DFT results

| Formula | Space group | System | Functional | Remark | Result | experimental value |
|---|---|---|---|---|---|---|
| Cs2GaAlH4 | Pmma, #51 | - | DFT-r2SCAN | - | E_form -0.3 eV per atom | - |
| Ba2Ni9B6 | R-3m | - | DFT-PBE | - | V/N 12 Å3/atom | Ba2Ni9B6 (R-3c): volume = 12.41 Å³/atom (diffraction) |
| KLi6AsSe2 | P4/nmm, #129 | - | DFT-r2SCAN | - | total magnetic moment per atom 0.0 μ_B/atom | - |
| Ca2Cu3O2Cl4 | I4/mmm, #139 | - | r2SCAN+rVV10 | - | E_form -1.7 eV per atom | - |
| YU2S2 | P-3m1 | - | DFT-r2SCAN | - | total magnetic moment per atom 0.0 μ_B/atom | - |
| YRh3Ga2 | P-3m1, #164 | - | DFT-r2SCAN | - | total magnetic moment per atom 0.0 μ_B/atom | - |
| KMn5O10 | P21/c | - | r2SCAN+U | the magnetic order is undecided | maximum local magnetic moment 3.26 μ_B; saturation magnetisation μ_0M_s 0.79 T | - |
| VMnB8 | P2/m, #10 | - | DFT-r2SCAN | - | bulk modulus B 257 GPa | - |
| CeGa2 | P6/mmm, #191 | - | DFT-PBE | - | total magnetic moment per atom 0.0 μ_B/atom | saturation moment per atom = 0.4667 μB |
| NiFe2O4 | R3m | - | PBE+U | - | crystal density 5.05 g cm⁻³ | NiFe2O4 (trevorite, Fd-3m): density = 5.35 g/cm³ |
| Na3AgO2 | Ibam | - | DFT-PBE | - | computed Eg^dir 1.34 eV | - |
| WFeSi | Cmcm | no spin | DFT-r2SCAN | - | V/N 12 Å3/atom | - |
| K2Co2O5 | Fdd2, #43 | - | r2SCAN+U | - | crystal density 3.23 g cm⁻³ | - |
| KMnGa2As | P4/nmm, #129 | - | DFT-PBE | - | magnetization μ_0M (PBE) 0.00 T | - |
| LiAuF6 | P2_1/c, #14 | - | DFT-r2SCAN | - | E_form -1.6 eV per atom | - |
| MnF2 | P-31m | - | DFT-r2SCAN | - | crystal density 4.05 g cm⁻³; cohesive energy of the solid 4.52 eV per atom | MnF2 (P42/mnm): density = 3.891 g/cm³ (298 K), cohesive energy = 4.44 eV per atom (heats of formation) |
| CsCuF3 | I4/mcm, #140 | double counting: following, kelvin: 600 | PBEsol+DMFT at 600 K, paramagnetic | - | largest persistent on-site moment along one axis in the paramagnetic DMFT solution 0.9 μ_B; largest single-axis instantaneous local moment from dynamical mean-field theory 0.97 μ_B | - |
| CsGdPt6B2 | P6/mmm, #191 | - | DFT-r2SCAN | - | E_form -0.6 eV per atom | - |
| Na3Ag4Te4 | P4mm, #99 | - | r2SCAN+rVV10 | - | volumetric elastic modulus 30 GPa; shear modulus G 8 GPa; modulus of elasticity in tension 23 GPa | - |
| HgSO4 | C2, #5 | - | r2SCANh | - | V/N 16 Å3/atom | HgSO4 (Pmn21): volume = 12.59 Å³/atom (diffraction) |
| KNi2As2 | P-3m1, #164 | - | DFT-r2SCAN | - | crystal density 5.03 g cm⁻³; formation energy with respect to competing phases 75 meV/atom; cohesive energy of the solid 3.56 eV per atom; density of states at the Fermi level 0.50 per eV per atom | - |
| Cs2MnSe2 | Ibam, #72 | - | DFT-PBE | - | crystal density 4.27 g cm⁻³; formation energy with respect to competing phases -38 meV/atom; cohesive energy of the solid 3.09 eV per atom | - |
| BaPt2Sb2 | P4/nmm, #129 | - | DFT-r2SCAN | - | V/N 24 Å3/atom | - |
| NaPb2IO6 | P2_1/c, #14 | - | DFT-r2SCAN | - | crystal density 7.77 g cm⁻³; formation energy with respect to competing phases -37 meV/atom; cohesive energy of the solid 3.57 eV per atom | - |
| Li7N2F | Cmmm, #65 | - | r2SCANh | - | V/N 10 Å3/atom | - |
| LaMnSbO | P4/nmm, #129 | - | r2SCAN+U | - | V/N 22 Å3/atom | - |
| SrIF | P4/nmm | - | DFT-HSE06 | - | total magnetic moment per atom 0.0 μ_B/atom | - |
| YHfN2F | Pna21 | - | DFT-r2SCAN | - | E_form -2.5 eV per atom | - |
| C15 CsBi2 | - | no spin | DFT-r2SCAN | - | V/N 39 Å3/atom | - |
| AlNbO4 | Cmcm | - | DFT-PBE | - | total magnetic moment per atom 0.0 μ_B/atom | - |
| TlBa2BiTe4 | C2/m | - | DFT-r2SCAN | - | computed E_gap 1.1 eV | - |
| full-Heusler Ru2CrSi | - | - | DFT-r2SCAN | - | shear modulus G 166 GPa; modulus of elasticity in tension 413 GPa | - |